Computed values

Calculations on TiVGe in P-62m with DFT (LDA) (remark: doubtful: it includes the strain energy of another functional's geometry) yield a formation energy of -0.5 eV per atom.
With SOGGA, we obtain for KNaSbH in P3m1 (remark: doubtful) a mean electronic relative permittivity of 6.262 and a long-wavelength refractive index (mean over directions) of 2.502.
Calculations on ordered Hg0.75Zn0.25S in P-43m with DFT-r2SCAN (remark: without LO-TO splitting) yield a highest zone-center phonon frequency of 293 cm⁻¹.
Calculations on Pb4Se2STe in Cm with PET-MAD-S 1.6 (machine-learned potential) yield a shear modulus (Hill average) of 22.13 GPa, a Young's modulus (Hill average) of 57.25 GPa, a highest zone-centre vibration of the computed cell of 168.5 cm⁻¹, an energy of mixing from Pb4S3Te and Pb4Se3Te in the C2/m structure of 1.069 meV/atom, a Poisson's ratio (Hill average) of 0.293 and a longitudinal speed of sound in a polycrystal of 3.098 km/s.
With DFT-HSE06, we obtain for BeZn2Se3 in Imm2 (in the unit cell of BeZn2S3) a calculated smallest direct gap of 3.497 eV.
With HSE06+BSE, we obtain for Mg2GeO4 in Cmc21 a binding energy of the lowest direct exciton of 0.571 eV, an energy of the lowest bright exciton of 4.785 eV and a refractive index at 589 nm with excitons of 1.861. In experiments on Mg2GeO4 (Fd-3m), the refractive index is 1.769 (powder, at 589 nm, grain immersion in white light).
With DFT-PBEsol, we obtain for Hg2Al in P21/m (in the unit cell of Ag2Al) a mean distance to the nearest neighbour of 2.684 Å and a mean distance from the Hg site to its 12 nearest neighbours of 2.877 Å.
Calculations on TaMn4Pt in F-43m with MS0 (remark: doubtful: the average over energy may be far from the value at the Fermi level itself, and can even change the other way) yield a density of states within about 0.2 eV of the Fermi level of 1.320 states/eV per atom.
With r2SCAN+D3(BJ), we obtain for SrBaMgPAs in Cmc21 a formation energy of -1.2 eV per atom.
Calculations on ScTiP2 in R-3m (at 20 GPa) with DFT (LDA) yield a volume of 14 Å³ per atom.
With PET-OMat-S (machine-learned potential), we obtain for TiV2Mo in Fm-3m a longitudinal speed of sound in a polycrystal of 5.135 km/s, a transverse speed of sound in a polycrystal of 1.445 km/s and an elastic Debye temperature of 200.1 K.
Calculations on Nb2V4N3 in C2 with PBEsol+DMFT yield a largest lasting moment of a d shell in the paramagnet of 0.197 μB, a largest instantaneous moment of a d shell of 1.828 μB and a mass enhancement of the quasiparticles of 1.291.
With DFT-PBEsol, we obtain for Ti3Fe2Zn in P4/mmm (at 5 GPa) a volume of 13 Å³ per atom.
Calculations on AgTe2S in Cm with DFT-r2SCAN yield a volume of 27 Å³ per atom.
With DFT-r2SCAN, we obtain for xenotime-type LuPO4 (at p = 8 GPa) (remark: without LO-TO splitting) a highest zone-center phonon frequency of 1111 cm⁻¹. Experimentally, LuPO4 (I41/amd) at ambient pressure has a highest zone-centre phonon of 1069 cm⁻¹ (single crystal, polarized micro-Raman at room temperature).
With PET-OMAD-S (machine-learned potential), we obtain for delafossite AgAlO2 in R-3m a shear modulus (Hill average) of 63.18 GPa, a Young's modulus (Hill average) of 168.1 GPa, a highest zone-centre vibration of the computed cell of 683.2 cm⁻¹ and a Poisson's ratio (Hill average) of 0.330.
Calculations on rhombohedral BN (-2% strain applied along the [11-20] axis) with r2SCAN+rVV10 yield an energy relative to the unstrained cell of 10.25 meV/atom and a uniaxial stress, positive in tension of -18.66 GPa.
With DFT (LDA), we obtain for RbBrCl2 in R-3m a static dielectric constant of 8.
Calculations on IrPt5 in P4/mmm with vdW-DF3-opt2 yield a density of states within about 0.4 eV of the Fermi level of 1.445 states/eV per atom.
Calculations on KRhS2 in P-3m1 with DFT-PBEsol yield a calculated smallest direct gap of 1.211 eV.
Calculations on ordered Hf0.75Zr0.25O2 in P-4m2 (biaxially strained by -2.25% in the (100) plane) with DFT-r2SCAN (remark: without LO-TO splitting) yield a highest zone-center phonon frequency of 693 cm⁻¹.
With DFT-HSE06, we obtain for Cu3Te2 in P4mm (in the unit cell of Ag3Te2) a calculated band gap of 0.0 eV.
With GFN1-xTB (tight binding), we obtain for Ag2CdI4 in P-42m a mean electron effective mass of 0.33 electron masses.
Calculations on Tl2BiOF5 in I4mm (in the unit cell of Cs2BiOF5) with SevenNet-0 (machine-learned potential) yield a lowest optical phonon at the zone centre (negative if imaginary) of -68.66 cm⁻¹.